compound	space group	case	functional	result	experiment
C6Cl2N2S4	P21/c	at 2 gigapascals	HISS	calculated minimum direct band gap 1.504 eV	-
Fe3AlInSi3	P-1	(001)-plane biaxial strain: +2%, cell clamped out of plane	GW (G₀W₀@HSE06)	calculated minimum direct band gap 1.143 eV	-
antiperovskite Ca3SnO	-	+1.5% strain along [111], no Poisson relaxation	HSE12s	calculated minimum direct band gap 0.419 eV; elastic strain energy 1.967 meV atom⁻¹; longitudinal stress in uniaxial tension (+) or compression (−) 1.978 GPa	-
CoRh3Bi4S4	R3	-	HSE06	calculated minimum direct band gap 1.283 eV; hole effective mass m_h* harmonically averaged over directions 0.341 m0	-
C6H16I2N2Pd	C2/c	at 1 gigapascals	HSE06	calculated minimum direct band gap 2.642 eV; hole effective mass m_h* harmonically averaged over directions 1.747 m0	-
Rb2AgYF6	Fm-3m	-	DD-r2SCANH	calculated minimum direct band gap 7.918 eV; median optical transition energy 19.32 eV	-
C6H6Al2F2O4	P-1	-	r2SCAN+D3(BJ)	calculated minimum direct band gap 3.820 eV	-
2H-BaNiO3	P63/mmc	-1% biaxial strain in the (0001) plane	TASK	calculated minimum direct band gap 1.732 eV	-
CuInTe2	I-42d	-0.75% uniaxial strain along [001]	HSE06	calculated minimum direct band gap 1.040 eV; elastic strain energy 0.224 meV atom⁻¹; longitudinal stress in uniaxial tension (+) or compression (−) -0.302 GPa	unstrained CuInTe2 (I-42d): band gap 1.0 eV
C2N4O4Te3	C2/c	+1.2% uniaxial strain along [010]	r²SCAN	calculated minimum direct band gap 0.918 eV	-
SOI2	P21/m	in the SOBr2 lattice	RS-DDH	calculated minimum direct band gap 1.454 eV	-
Na2MnSiSe4	P-4	(100) in-plane biaxial strain of +1%	PBEsol	calculated minimum direct band gap 1.154 eV	-
In4GaScAs6	Pmm2	-	HSE06	calculated minimum direct band gap 1.042 eV	-
CoPO	P213	-	rSCAN	calculated minimum direct band gap 1.939 eV	-
TlPbBr3	Pm-3m	-	TASK	calculated minimum direct band gap 2.820 eV	-
HfZrPt2AlBi	I-4	-	revPBE0	calculated minimum direct band gap 1.857 eV	-